TiMoAs$_{2}$ (Pmc2$_{1}$, #26)
functional: r²SCAN
volume: 16.7 A^3/atom

Nb$_{3}$PtS$_{6}$Se$_{2}$ (P3m1, #156)
functional: rev-vdW-DF2
DOS near E$_{F}$ (about ±0.4 eV): 0.451 states/eV per atom

Hg$_{2}$PbSiAs$_{4}$ (I$\bar{4}$2m, #121)
functional: HSE06
DOS near E$_{F}$ (about ±0.2 eV): 0.096 states/eV per atom

C12H8AuN5O3 (C2)
functional: PBEsol
remark: doubtful: it includes the strain energy of another functional's geometry
enthalpy of formation: 0.02 eV atom⁻¹

Ni$_{2}$AuAl (F$\bar{4}$3m, #216)
functional: MACE-MPA-0 (machine-learned potential)
volume: 13.2 A^3/atom

Ag$_{3}$SnF$_{7}$ (R3m, #160)
functional: LDA
remark: doubtful
directionally averaged hole effective mass (harmonic mean): 5.439 m_e

Ag$_{2}$InCl$_{5}$ (Cmcm, #63)
functional: r²SCAN
calculated bandgap energy: 1.61 eV

ThNF (R-3m)
functional: HSE06
calculated minimum direct band gap: 3.272 eV
directionally averaged hole effective mass (harmonic mean): 0.985 m_e
G$_{VRH}$: 67.22 GPa
E$_{VRH}$: 174.3 GPa
C11: 249.0 GPa
C12: 113.6 GPa
experiment: band gap = 3.0 eV (approximate experimental value)